Computed values

InCl3, sheet
functional: DFT-PBEsol
a-axis lattice constant: 6.440 Å
average nearest-neighbour interatomic distance: 2.529 Å
distance between the outermost atomic planes: 2.895 Å

WC-type NbN, at a pressure of 6 GPa
functional: DFT-PBEsol
a-axis lattice constant: 2.911 Å
lattice parameter c: 2.837 Å
density: 8.524 g/cm^3
average nearest-neighbour interatomic distance: 2.199 Å
d_min(N–first shell): 2.199 Å
longest N–X distance (X = first-shell neighbor): 2.199 Å
measured: NbN (P-6m2) at ambient pressure: a = 2.94, c = 2.79 Å (diffraction); NbN (hexagonal) at ambient pressure: density 8.4 g/cm³

SbSBr (space group Pnma, #62), -1% (010) biaxial strain
functional: PBE+D3(BJ)
a-axis lattice constant: 8.099 Å
length of lattice vector b: 3.949 Å
lattice parameter c: 9.627 Å
density: 5.042 g/cm^3
average nearest-neighbour interatomic distance: 2.656 Å
d_min(Sb–first shell): 2.512 Å
measured: SbSBr (Pnma): a = 8.26, b = 3.97, c = 9.79 Å (diffraction, on the paper's own axes); unstrained SbSBr (Pnma): density 4.94 g/cm³ (298 K, X-ray)

NbReS₂Se₂ (space group R3m, #160), at a pressure of 2 GPa
functional: PBE+D3(BJ)
a-axis lattice constant: 3.288 Å
lattice parameter c: 34.56 Å
density: 7.718 g/cm^3
average nearest-neighbour interatomic distance: 2.460 Å
d_min(Se–first shell): 2.528 Å
longest Se–X distance (X = first-shell neighbor): 2.570 Å

K₂CO₃ (space group P6₃/mmc, #194)
functional: DFT-r2SCAN
a-axis lattice constant: 5.741 Å
lattice parameter c: 6.829 Å
density: 2.354 g/cm^3
average nearest-neighbour interatomic distance: 1.784 Å
shortest K–X distance (X any atom): 2.648 Å
measured: a = 5.66 Å (α, 773 K); K2CO3 (P21/c): density 2.43 g/cm³ (298 K)

YMn₆Sn₆ (space group P6/mmm, #191)
functional: DFT-PBE
a-axis lattice constant: 5.452 Å
lattice parameter c: 8.991 Å
density: 8.113 g/cm^3
average nearest-neighbour interatomic distance: 2.769 Å
d_min(Mn–first shell): 2.726 Å
longest Mn–X distance (X = first-shell neighbor): 2.832 Å
measured: a = 5.541, c = 9.023 Å (295 K, synchrotron powder diffraction)

RbVRe2O8 (space group P-3m1)
functional: PBE+U
a-axis lattice constant: 5.857 Å
lattice parameter c: 7.742 Å

MgZn2O3 (space group Cm)
functional: DFT (LDA)
a-axis lattice constant: 16.68 Å
length of lattice vector b: 3.222 Å
lattice parameter c: 5.116 Å
density: 4.906 g/cm^3
average nearest-neighbour interatomic distance: 1.949 Å
conventional unit cell angle β: 90.00 deg

In4TeSeS2 (space group P3m1)
functional: PBE+D3(BJ)
a-axis lattice constant: 4.038 Å
lattice parameter c: 16.64 Å
density: 5.157 g/cm^3
average nearest-neighbour interatomic distance: 2.652 Å
d_min(S–first shell): 2.577 Å
longest S–X distance (X = first-shell neighbor): 2.579 Å

In₆AlAs₇ (space group I4̄m2, #119), [110] axis strained uniaxially by -4.5%
functional: DFT-PBEsol
a-axis lattice constant: 4.207 Å
lattice parameter c: 42.80 Å
density: 5.447 g/cm^3
average nearest-neighbour interatomic distance: 2.591 Å
d_min(As–first shell): 2.488 Å
longest As–X distance (X = first-shell neighbor): 2.628 Å

Te-I
functional: DFT-PBE
remark: doubtful
a-axis lattice constant: 4.478 Å
average nearest-neighbour interatomic distance: 2.915 Å
measured: a = 4.457, c = 5.926 Å (hexagonal A8)

Pt₃NiGe₂Si₂ (space group Pm, #6)
functional: DFT-PBEsol
a-axis lattice constant: 5.474 Å
length of lattice vector b: 3.595 Å
lattice parameter c: 6.036 Å
density: 11.82 g/cm^3
average nearest-neighbour interatomic distance: 2.403 Å
conventional unit cell angle β: 90.10 deg

Sb₂MnFeO₆ (space group R3, #146)
functional: DFT-PBEsol
a-axis lattice constant: 5.524 Å
lattice parameter c: 13.64 Å
density: 6.221 g/cm^3
average nearest-neighbour interatomic distance: 1.957 Å
d_min(Mn–first shell): 1.908 Å
longest Mn–X distance (X = first-shell neighbor): 2.011 Å

FePb2TaO6 (space group Fm-3m), -2% biaxial strain in the (111) plane
functional: DFT-PBEsol
a-axis lattice constant: 7.916 Å
density: 10.01 g/cm^3
average nearest-neighbour interatomic distance: 2.133 Å
d_min(Pb–first shell): 2.764 Å
longest Pb–X distance (X = first-shell neighbor): 2.845 Å
perpendicular strain ε_⊥ along the (111) normal: 1.643 %

ordered In₀.₇₅Ga₀.₂₅N (space group Cm, #8), +2.4% (001) biaxial strain
functional: DFT-PBE
a-axis lattice constant: 13.13 Å
length of lattice vector b: 3.568 Å
lattice parameter c: 5.995 Å
density: 6.368 g/cm^3
average nearest-neighbour interatomic distance: 2.092 Å
d_min(In–first shell): 2.143 Å

WMo₃S₅Se₃ (space group Cm, #8), +1.5% (100) biaxial strain
functional: PBE+D3(BJ)
a-axis lattice constant: 25.20 Å
length of lattice vector b: 3.246 Å
lattice parameter c: 5.618 Å
density: 6.441 g/cm^3
average nearest-neighbour interatomic distance: 2.442 Å
d_min(S–first shell): 2.406 Å